DFT results

AlSb by SevenNet-l3i5 (machine-learned potential) => G_VRH 16.29 GPa, modulus of elasticity (Hill average) 43.71 GPa, elastic stiffness constant C11 61.77 GPa, elastic stiffness constant C12 38.25 GPa, elastic stiffness constant C44 20.25 GPa, νH 0.342 [measured: shear modulus 31.9 GPa, Young's modulus 79.4 GPa (zincblende, isotropic polycrystal average), C11 87.7 GPa (single crystal, 300 K), C12 43.41 GPa (zinc blende, 300 K), C44 41 GPa, Poisson's ratio 0.26 (polycrystal, 298 K)]
orthorhombic NbWCP in Pmma by PET-MAD-S 1.6 (machine-learned potential) => G_VRH 80.19 GPa, modulus of elasticity (Hill average) 214.6 GPa, νH 0.338, vL (polycrystal) 5.724 km/s, isotropic aggregate VS 2.832 km/s, Debye temperature from elastic constants 399.7 K